First-principles data

PBE run on NiAg (R-3m) finished: lattice constant a = 2.742 Å, lattice constant c = 13.22 Å, density = 9.643 g/cm³, mean distance to the nearest neighbour = 2.713 Å
PBEsol run on AsRuO3 (R3m), +1.6% biaxial strain in the (0001) plane finished: calculated band gap = 0.00 eV
LDA run on InSbSeTe₂, 2D form (remark: doubtful) finished: electron affinity = 4.61 eV
HSE06 run on W2S3Se, sheet, +0.75% biaxial strain in its plane finished: calculated band gap = 2.33 eV
PBEsol run on orthorhombic GaSbSeTe₂ (Imm2), +0.5% uniaxial strain parallel to [001] (remark: doubtful) finished: density of states within about 0.2 eV of the Fermi level = 0.347 states/eV per atom
PBE run on orthorhombic AgInAsCl (I2₁2₁2₁), +2% biaxial strain parallel to (001) finished: longest distance from Ag to its first shell of neighbours = 2.549 Å, strain normal to the (001) plane = -2.038 %
PBEsol run on tetragonal MnPtSb (P4₂/mmc) finished: volume = 19.9 Å³ per atom [experimental value: MnPtSb (F-43m): volume = 19.81 Å³/atom (diffraction)]
PET-MAD-S 1.6 (machine-learned potential) run on tetragonal Zn₂PbP₂ (P4̄m2) finished: bulk modulus = 70 GPa
r²SCAN run on monoclinic ZrTiO₄ (C2/m), +1.5% biaxial strain parallel to (010) finished: energy relative to the unstrained cell = 6.103 meV/atom, mean in-plane stress, positive in tension = 4.755 GPa
GFN1-xTB (tight binding) run on monoclinic Ge₄Si (C2/m), -1.6% biaxial strain parallel to (100) finished: energy relative to the unstrained cell = 5.339 meV/atom, mean in-plane stress, positive in tension = -2.248 GPa
PBE run on monoclinic Hf₃Zr₃N₄O₆ (Cm), +3% strain along [010], no Poisson relaxation (remark: doubtful) finished: mean electron effective mass = 1.02 electron masses
PBE+D3(BJ) run on monoclinic GaAl₃As₃Sb (Cm) finished: hole mass (harmonic mean over directions) = 0.190 m_e
r²SCAN run on monoclinic Ta₂NbVO₁₀ (Pm), +1% biaxial strain parallel to (100) finished: volume = 13.6 Å³ per atom
PBE run on CaCdCl₄, 2D form finished: lattice constant a = 4.009 Å, lattice constant b = 6.906 Å, mean distance to the nearest neighbour = 2.690 Å, height between the outermost atoms = 2.885 Å, shortest distance from Cl to its first shell of neighbours = 2.670 Å, longest distance from Cl to its first shell of neighbours = 2.772 Å
MACE-MPA-0 (machine-learned potential) run on tetragonal Pb₂SnTiO₆ (I4mm) finished: formation energy = -1.99 eV per atom
PBEsol run on trigonal InGaP₂ (P3m1) finished: lowest optical phonon at the zone centre (negative if imaginary) = 59.99 cm⁻¹
GFN1-xTB (tight binding) run on orthorhombic In₂Ga₂AlN₅ (C222₁), -1% uniaxial strain parallel to [010] finished: energy relative to the unstrained cell = 0.326 meV/atom, uniaxial stress, positive in tension = -0.737 GPa
PBEsol run on tetragonal AlVS₄ (I4̄), lattice fixed to that of AlVSe₄ finished: mean electron effective mass = 0.77 electron masses
PET-MAD-S 1.6 (machine-learned potential) run on Hf2ZrC2N (P3m1) finished: shear modulus (Hill average) = 164.1 GPa, Young's modulus (Hill average) = 396.7 GPa, elastic constant C11 = 441.5 GPa, elastic constant C12 = 115.7 GPa, elastic constant C13 = 129.2 GPa, elastic constant C33 = 415.1 GPa
PBE+D3(BJ) run on trigonal SnReS₂Se₂ (P3m1), +1% biaxial strain parallel to (0001) finished: density of states within about 0.2 eV of the Fermi level = 0.419 states/eV per atom, energy relative to the unstrained cell = 2.201 meV/atom, mean in-plane stress, positive in tension = 1.929 GPa
r²SCAN run on hexagonal AcN (P6₃mc) finished: lowest optical phonon at the zone centre (negative if imaginary) = 64.71 cm⁻¹
PBEsol run on trigonal Au₃Ag₂Cu₂Al₂ (P3m1), 6 GPa finished: volume = 14.6 Å³ per atom
PBE run on tetragonal ZrOS, +0.75% biaxial strain parallel to (001) (remark: without LO-TO splitting) finished: highest zone-center phonon frequency = 539 cm⁻¹
r²SCAN run on Ge2Sb2S5 (Cm), +1% biaxial strain in the (001) plane finished: energy relative to the unstrained cell = 1.217 meV/atom, mean in-plane stress, positive in tension = 0.888 GPa
PBE run on trigonal CdZnSSe (P3m1), +1.5% biaxial strain parallel to (112̄0) finished: volume = 25.4 Å³ per atom
PBEsol run on trigonal VPt₂S₃Se₃ (P3m1) finished: density of states within about 0.2 eV of the Fermi level = 0.293 states/eV per atom, spin polarisation near the Fermi level = 72.36 %, largest spin moment on one atom = 1.240 μB
PBEsol run on trigonal CdMgSSe (P3m1), +0.75% biaxial strain parallel to (0001) finished: volume = 25.5 Å³ per atom
PBE+D3 run on MgZnSe2 (P63mc) finished: calculated band gap = 1.71 eV
HSE06 run on tetragonal SrTiO₃ (P4mm) finished: calculated band gap = 3.36 eV [experimental value: SrTiO3 (Pm-3m): band gap = 3.2 eV (bulk)]
SevenNet-0 (machine-learned potential) run on orthorhombic Ta₂Nb₃C₂N₃ (Amm2) finished: bulk modulus = 286 GPa
LDA run on rock-salt KCl finished: volume = 27.8 Å³ per atom [experimental value: volume = 31.15 Å³/atom (diffraction)]
SevenNet-0+D3(BJ) (machine-learned potential) run on trigonal SnO₂ (P3₂21) finished: volume = 15.8 Å³ per atom [experimental value: SnO2 (P42/mnm): volume = 11.97 Å³/atom (diffraction)]